Crystal  Space group  System  Theory  Remark  Result  observed
TiRuNiAl  P4mm  -  AM05  -  density of states within about 0.2 eV of the Fermi level 0.367 states/eV per atom; mean Fermi velocity 3.894 10⁵ m/s  -
TiRhIrAl  P4mm  in the TiRhCoAl lattice  DFT (PBE)  -  density of states within about 0.2 eV of the Fermi level 0.812 states/eV per atom; mean Fermi velocity 2.972 10⁵ m/s  -
Zr3NbC4  Pm-3m  -  PET-OMAD-S (machine-learned potential)  -  energy of formation -0.89 eV/atom  -
ScYAlN3  P3m1  -  PET-OMAD-S (machine-learned potential)  -  shear modulus (Hill average) 117.5 GPa; Young's modulus (Hill average) 293.9 GPa; elastic constant C11 363.4 GPa; elastic constant C12 129.6 GPa; elastic constant C13 91.41 GPa; elastic constant C33 415.2 GPa  -
cubic Li3Sb  -  uniaxial strain ε = -1.5% along [111]  DFT (PBEsol)  -  volume 16.8 Å³/atom  unstrained Li3Sb (Fm-3m): volume 17.64 Å³/atom (diffraction)
NiAs-type PtSn  -  (0001)-plane biaxial strain: -3.6%, cell clamped out of plane  DFT (PBEsol)  -  density of states within about 0.2 eV of the Fermi level 0.343 states/eV per atom; mean Fermi velocity 9.823 10⁵ m/s; Drude plasma energy (mean over directions) 7.542 eV; Drude plasma energy (in the basal plane) 8.175 eV; Drude plasma energy (along c) 6.082 eV; resistivity times mean free path, ρλ (mean over directions) 9.885 10⁻¹⁶ Ω m²  -
ilmenite NaSbO3  R-3  -  PET-OMAD-S (machine-learned potential)  -  elastic constant C44 19.64 GPa; Poisson's ratio (Hill average) 0.296; longitudinal speed of sound in a polycrystal 5.023 km/s; transverse speed of sound in a polycrystal 2.703 km/s; elastic Debye temperature 379.7 K  -
SnN3  R-3m  -  r2SCAN meta-GGA  -  lowest optical phonon at the zone centre (negative if imaginary) 113.2 cm⁻¹  -
BeZnS2  P-4m2  -  GW (G₀W₀@PBEsol)  -  theoretical band gap 4.24 eV  -
NaInSe2  R-3m  -  DFT (PBEsol)  -  hole mass (harmonic mean over directions) 0.576 m_e; shear modulus (Hill average) 25.14 GPa; Young's modulus (Hill average) 62.87 GPa; elastic constant C11 88.20 GPa; elastic constant C12 29.81 GPa  -
CdZnS2  P-4m2  -1.2% biaxial strain in the (001) plane  DFT (PBEsol)  -  lattice constant a 3.881 Å; lattice constant c 5.741 Å; density 4.646 g/cm³; mean distance to the nearest neighbour 2.373 Å; shortest distance from Cd to its first shell of neighbours 2.504 Å; longest distance from Cd to its first shell of neighbours 2.504 Å  -
pyrite FeS2  Pa-3  at p = 5 GPa  DFT (PBEsol)  doubtful: the gap is so narrow that the bands may be inverted  hole mass (harmonic mean over directions) 1.591 m_e  -
thiogallate-type CdAl2S4  -  -  PET-OMAD-S (machine-learned potential)  -  bulk modulus 41 GPa  bulk modulus 44.6 GPa (defect chalcopyrite, second-order Birch-Murnaghan fit, high-pressure X-ray diffraction)
perovskite KZnF3  Pm-3m  -  DFT (PBE)  -  theoretical band gap 3.65 eV  -
face-centered cubic Pb  -  -  DFT (PBEsol)  -  longitudinal speed of sound in a polycrystal 2.346 km/s; transverse speed of sound in a polycrystal 1.030 km/s; elastic Debye temperature 111.3 K  longitudinal speed of sound 1960 m/s (298 K, rolled), transverse speed of sound 700 m/s (rolled), Debye temperature 105 K (0 K, from elastic constants)
Mg2Ag2BiSb  P-4m2  -  DFT (PBEsol)  -  bulk modulus 63 GPa  -